Calculated properties

- tungsten telluride, sheet: PBE0@PBE computed band gap Eg 2.10 eV
- CdZn3S4 (cadmium zinc sulfide) [Amm2]: PW91 computed band gap Eg 1.80 eV; vs experimental value: Cd0.25Zn0.75S (alloy, P63mc): band gap 3.2 eV (film, optical absorption)
- Hf8C3N3 [C2/m], C2/m order with 33% unlike pairs: r²SCAN computed band gap Eg 0.00 eV
- Ga2AlN3 (gallium aluminum nitride) [P3m1], ε_biax = +3% in the (0001) plane: PBEsol computed band gap Eg 1.88 eV; vs experimental value: Ga2AlN3 (alloy, P63mc): band gap 4.09 eV (film, photoluminescence peak)
- B3PSb2 [P3m1]: PBE computed band gap Eg 0.48 eV
- InB2N3 [Cmcm]: rev-vdW-DF2 computed band gap Eg 0.67 eV
- BiSbS3, sheet: HSE06@PBE computed band gap Eg 1.41 eV
- Mg2Cd4Se3Te3 [P3m1], lattice parameters set to Mg2Zn4Se3Te3 values: HSE03 computed band gap Eg 1.24 eV
- K2ClBr [P4/mmm], under 1.5 GPa pressure: B3LYP computed band gap Eg 6.38 eV
- SiGe [P-6m2], +1.6% [11-20] uniaxial strain, lateral dimensions fixed: HSEsol computed band gap Eg 0.49 eV; vs experimental value: Si0.5Ge0.5 (alloy, amorphous): optical gap 1.43 eV (film, hydrogenated a-Si,Ge:H, about 50 at.% Ge, magnetron sputtered, Tauc plot)
- In6SbBi [P-6m2]: HSE06+D3(BJ) computed band gap Eg 0.00 eV
- Ni4GeSi3 [R3], ε_biax = -1% in the (11-20) plane: PBE computed band gap Eg 0.00 eV